Task: estimate the r2SCAN+rVV10 result for CSe2 (#136) (at 4 GPa, started as P42/mnm).
Answer: lattice constant a 4.961 Å, lattice constant c 5.579 Å, density 4.110 g/cm³, mean distance to the nearest neighbour 1.684 Å and shortest distance from C to another atom 1.684 Å

Q: What does optB88-vdW give for Zr6InSi (#187) (remark: doubtful: it includes the strain energy of another functional's geometry)?
A: The energy of formation is -0.27 eV/atom.

Task: estimate the GW (G0W0 from r2SCAN) result for a 2D slab of InI3.
Answer: calculated band gap 4.14 eV

Q: What does r2SCAN-L give for HfZrTiNi4As3P (#6) (remark: doubtful: the average over energy may be far from the value at the Fermi level itself, and can even change the other way)?
A: The density of states within about 0.4 eV of the Fermi level is 0.402 states/eV per atom.

Q: What does rVV10 give for C10H6As4O4 (#69) (remark: without LO-TO splitting)?
A: The top optical phonon is 3390 cm-1.

Q: What does HSE06 give for PbAuF5 (#2)?
A: The calculated smallest direct gap is 2.320 eV, the shear modulus (Hill average) is 7.22 GPa, the Young's modulus (Hill average) is 17.40 GPa, the Poisson's ratio (Hill average) is 0.204, the longitudinal speed of sound in a polycrystal is 1.901 km/s and the transverse speed of sound in a polycrystal is 1.159 km/s.

Task: estimate the HSE06+D3 result for C7H8O2Se (#2) (remark: doubtful).
Answer: hole mass (harmonic mean over directions) 2.796 m_e

Task: estimate the PET-OMAD-S (machine-learned potential) result for Sn2Hg2SeTe3 (#166).
Answer: energy of formation -0.19 eV/atom

Q: What does PBEsol give for Hg3SeTe2 (#119) (at 2 GPa)?
A: The lowest optical phonon at the zone centre (negative if imaginary) is 11.24 cm⁻¹.

Q: What does r2SCAN give for Au9InSn2 (P-6m2) (+3% biaxial strain in the (0001) plane, other dimensions held)?
A: The mean distance to the nearest neighbour is 2.823 Å, the shortest distance from Sn to its first shell of neighbours is 2.852 Å and the longest distance from Sn to its first shell of neighbours is 2.860 Å.

Q: What does HSE06+D3(BJ) give for C8H16N2O8S2 (#2) (at 6 GPa)?
A: The calculated smallest direct gap is 4.347 eV.

Q: What does PBEsol give for MoRu5 (#65)?
A: The energy of formation is 0.06 eV/atom.

Task: estimate the HSE06 result for Y3GaAl3P7 (#160) (on the lattice of In3GaAl3P7).
Answer: mean distance to the nearest neighbour 2.384 Å and mean distance from the Y site to its 4 nearest neighbours 2.582 Å

Task: estimate the PET-MAD-S 1.6 (machine-learned potential) result for RbAgC2 (#131).
Answer: lowest optical phonon at the zone centre (negative if imaginary) 26.81 cm⁻¹

Q: What does r2SCAN give for BaSrAg2O8 (P1)?
A: The energy of formation is -1.08 eV/atom.

When LaNbO4 (C2/c) is measured, the optical gap is 4.35 eV (from a fit that allows for excitons, at an unstated temperature, by diffuse reflectance, on a powder).
Q: What does HSE06 give for LaNbO4 (#141) (on the lattice of LuNbO4)?
A: The calculated smallest direct gap is 6.065 eV.

Q: What does HISS give for Ta4CrW3N4 (#107) (+1.5% biaxial strain in the (001) plane)?
A: The volume is 12.1 Å³/atom.

Experimentally, SrTe (Fm-3m) at ambient pressure has a smallest direct gap of 3.6 eV (optical spectroscopy).
Q: What does HSE06 give for CsCl-type SrTe (#221) (at 2 GPa)?
A: The calculated smallest direct gap is 0.982 eV, the hole mass (harmonic mean over directions) is 0.254 m_e and the median energy of the optical transitions is 5.323 eV.

Q: What does PBEsol give for TiNbMo5 (#42) (-0.5% uniaxial strain along [010])?
A: The volume is 15.7 Å³/atom.

Q: What does TM give for Ta2Co (#140) (+2% biaxial strain in the (110) plane) (remark: doubtful: the average over energy may be far from the value at the Fermi level itself, and can even change the other way)?
A: The density of states within about 0.2 eV of the Fermi level is 0.897 states/eV per atom.

Experiment gives CuInS2 (chalcopyrite, I-42d) at ambient pressure a band gap of 1.53 eV (single crystal, 300 K, spectroscopic ellipsometry).
Q: What does PBEsol give for chalcopyrite CuInS2 (#122) (at 4.5 GPa)?
A: The calculated band gap is 0.16 eV.

Q: What does PET-OMat-S (machine-learned potential) give for TiAuNiGa (#216) (remark: without LO-TO splitting)?
A: The top optical phonon is 195 cm-1.

Q: What does r2SCAN give for Cs2SnClBr5 (#107)?
A: The energy of formation is -1.61 eV/atom.

Task: estimate the r2SCAN+D3(BJ) result for Ba2SOCl2 (C2) (on the lattice of Ca2SOCl2).
Answer: mean electron mass 0.79 m_e